First-principles data

Pb4GeS5 in I4
functional: mBEEF
remark: doubtful: it includes the strain energy of another functional's geometry
E_f: -0.45 eV per atom

Pb3TaHf2O9 in P-3m1
functional: MACE-MPA-0 (machine-learned potential)
bulk modulus B: 164 GPa

SrZrP2O8 in P-3m1
functional: LDA+U
remark: doubtful
reciprocal of the direction-averaged inverse hole effective mass: 2.232 m_e

MoNi7 in P-6m2, -1% biaxial strain in the (0001) plane
functional: hybrid DFT (HSE06)
calculated electronic band gap: 0.00 eV

Pd7Ge in Fm-3m
functional: rSCAN
electronic density of states near the Fermi level (within about 0.2 eV): 1.237 states/eV per atom

Zr2Se3Te in C2/m, +1.5% uniaxial strain along [010]
functional: r2SCAN+D3(BJ)
V/N: 27.3 A^3/atom

Cs2TeO2F4 in I4/mmm
functional: HSE06+BSE
Eb^exc of the direct-exciton ground state: 3.095 eV
energy of the lowest optically active exciton: 2.826 eV

CsRbH2 in P4/mmm
functional: PBEsol+D3(BJ)
calculated Eg^dir: 2.754 eV

Y2TaN3O in Immm
functional: DFT (r2SCAN)
reciprocal of the direction-averaged inverse hole effective mass: 0.303 m_e

CsRbMnF5 in Pmmm
functional: CAM-B3LYP
calculated electronic band gap: 6.61 eV

LiN3 in R-3m, +1.12% shear strain between [0001] and [1-100]
functional: DFT-PBEsol
calculated Eg^dir: 4.088 eV

Y6WO12 in R-3, at 12 GPa
functional: DFT-PBEsol
E_onset (α = 10 μm⁻¹): 3.666 eV
reflectance (589 nm): 16.18 %
optical constant n at 589 nm: 2.346
imaginary part of the refractive index at 589 nm: 0.000
optical constant n at 193 nm: 2.505
imaginary part of the refractive index at 193 nm: 0.682

MoF6 in Im-3m, at 6 GPa
functional: G0W0+BSE
Eb^exc of the direct-exciton ground state: 4.098 eV
energy of the lowest optically active exciton: 5.096 eV
589 nm refractive index with excitonic contributions included: 1.543

Al4B3P3As4 in R3m, -0.75% uniaxial strain along [0001]
functional: DFT-PBEsol
CBM effective mass: 0.33 m_e

CI3F3Si in C2/m
functional: SCAN+rVV10
remark: doubtful: it includes the strain energy of another functional's geometry
E_f: -1.18 eV per atom

HoSCl in Pmmn
functional: rev-vdW-DF2
longest S–neighbour distance in the first coordination sphere: 2.738 Å

CePd2Al3In5 in Cm, -3% biaxial strain in the (100) plane
functional: DFT (r2SCAN)
electronic density of states near the Fermi level (within about 0.4 eV): 0.386 states/eV per atom
spin polarisation near the Fermi level: 27.86 %
largest local magnetic moment (spin contribution): 0.974 μB

Ta4RhSi in I422
functional: hybrid DFT (HSE06)
frequency of the lowest Γ-point optical mode (negative values denote imaginary frequencies): 83.72 1/cm

Ni11Si5 in Pm-3m
functional: hybrid DFT (HSE06)
calculated electronic band gap: 0.00 eV

Nb3Mo13 in Amm2, at 20 GPa
functional: DFT (r2SCAN)
calculated electronic band gap: 0.00 eV

SrIn2O4 in Ama2, -0.75% biaxial strain in the (001) plane
functional: DFT-PBEsol
CBM effective mass: 0.30 m_e

C22H18O2 in P-1, at 0.5 GPa
functional: rVV10
lattice constant a: 8.032 Å
b lattice parameter: 9.323 Å
cell parameter along the c axis: 10.29 Å
mass density: 1.432 g/cm3
average nearest-neighbor distance ⟨dNN⟩: 1.147 Å
shortest bond length from C to its first coordination sphere: 1.086 Å
lab value: C22H18O2 (P-1): a = 8.128, b = 9.465, c = 10.758 Å (single crystal, 100 K, single-crystal X-ray diffraction, on the paper's own axes)

Ru2Ta2C3 in C2/m
functional: DFT-PBEsol
E_f: -0.15 eV per atom

Pb6S5Se in C2/m, -1.6% uniaxial strain along [100]
functional: DFT (r2SCAN)
V/N: 27.0 A^3/atom